{"formula": "Lu2Se3", "sg": "Ia-3", "xc": "r2SCAN meta-GGA", "density [g/cm³]": 7.14, "energy above competing phases [meV/atom]": 37, "cohesive energy [eV/atom]": 5.31}
{"formula": "magnesium indium aluminum telluride (Mg5InAl9Te20)", "sg": "I-4", "xc": "derived from HSE06, and from the study of doping limits (r²SCAN+rVV10, against HSE06's band edges)", "span between the two doping limits [eV]": 0.93}
{"formula": "MgCu4Sn-type LaMgNi4", "case": "interstitial H atom (H(i))", "xc": "r2SCAN meta-GGA", "binding energy of one added H atom [eV]": 0.40, "volume that one added H atom takes up [Å³]": 4.5, "change of the cell's net moment with one H atom added [μB]": -0.58}
{"formula": "MoSi2-type Au2Al", "xc": "DFT (PBEsol)", "bulk modulus [GPa]": 155}
{"formula": "Ba3Ti2O6(O2)", "sg": "C2/m", "xc": "r²SCAN+U+rVV10", "net magnetic moment [μB per atom]": 0.00}
{"formula": "TaWReC2N", "sg": "Amm2", "xc": "r2SCAN meta-GGA", "formation energy [eV per atom]": -0.43}
{"formula": "Mo3S7Br4", "sg": "R-3m", "xc": "r²SCAN+D4", "mean surface energy of the equilibrium shape [J/m²]": 0.15, "share of the equilibrium shape on its main form of face [%]": 40, "flatness of the equilibrium shape": 2.63, "elongation of the equilibrium shape": 1, "formation energy of a 5 nm particle [eV per atom]": -0.651}
{"formula": "thulium copper oxide (TmCuO2)", "sg": "P63/mmc", "xc": "r2SCAN meta-GGA", "hole self-trapping energy [eV]": 0.09, "depth of the self-trapped hole's level [eV]": 0.76}
{"formula": "α-zinc pyrovanadate", "xc": "r2SCAN meta-GGA", "shear modulus [GPa]": 32, "Young's modulus [GPa]": 81}
{"formula": "TlGaO2(OH)2", "sg": "P21/c", "xc": "HSE06+D3", "formation energy [eV per atom]": -1.23}
{"formula": "NaPr9Si6O24S2", "sg": "P3", "xc": "r2SCAN meta-GGA", "volume [Å³ per atom]": 14.0}
{"formula": "Mn23B2C4(011)", "sg": "Imm2", "xc": "r2SCAN meta-GGA", "surface energy [J/m²]": 1.81}
{"formula": "tantalum nickel telluride (Ta4Ni17Te4)", "sg": "P4mm", "xc": "r2SCAN meta-GGA", "mean surface energy of the equilibrium shape [J/m²]": 0.58, "share of the equilibrium shape on its main form of face [%]": 77, "flatness of the equilibrium shape": 6.12, "elongation of the equilibrium shape": 1, "sphericity of the equilibrium shape": 0.56, "formation energy of a 5 nm particle [eV per atom]": -0.157}
{"formula": "lead zirconium titanium oxide (Pb3ZrTi2O12)", "sg": "P2/c", "case": "(010) facet", "xc": "band alignment in G0W0 (on r²SCAN's bands)", "ionisation energy by G0W0 [eV]": 8.28, "electron affinity by G0W0 at the most stable face [eV]": 6.47}
{"formula": "LaSbI6", "sg": "P1", "xc": "r2SCAN meta-GGA", "computed band gap [eV]": 2.32}
{"formula": "LiMgPO4", "sg": "R3", "xc": "r2SCAN meta-GGA", "net magnetic moment [μB per atom]": 0.00}
{"formula": "potassium molybdenum oxide (K3MoO5)", "sg": "I4/mcm", "xc": "r²SCAN+U", "remark": "the magnetic order is undecided", "largest atomic moment [μB]": 0.92, "magnetisation [T]": 0.07}
{"formula": "Ag2MgGeSe4", "sg": "P-42m", "xc": "r²SCAN+rVV10", "net magnetic moment [μB per atom]": 0.00}
{"formula": "Hf-Co compound HfCo2", "sg": "P63/mmc", "case": "(11-23) facet", "xc": "r2SCAN meta-GGA", "surface energy [J/m²]": 2.52}
{"formula": "WSi2P2", "sg": "P63/mmc", "xc": "r2SCAN meta-GGA", "volume [Å³ per atom]": 17.9}
{"formula": "CuScO3", "sg": "Pnma", "xc": "r2SCAN meta-GGA", "volume [Å³ per atom]": 9.8}
{"formula": "tellurium(IV) oxide", "sg": "P2/c", "xc": "r²SCAN+rVV10", "volume [Å³ per atom]": 15.8, "measured": "TeO2 (P41212): volume 14.66 Å³/atom (diffraction)"}
{"formula": "CdZnGe2N4(010)", "sg": "Pc", "case": "against: water", "xc": "r²SCAN+rVV10", "remark": "about 0.4 eV more on a face of like energy", "semilocal ionisation energy [eV]": 5.83, "semilocal electron affinity [eV]": 3.87}
{"formula": "Na5WSbSe2S6", "sg": "P2", "xc": "HSE06 hybrid DFT", "computed band gap [eV]": 2.51}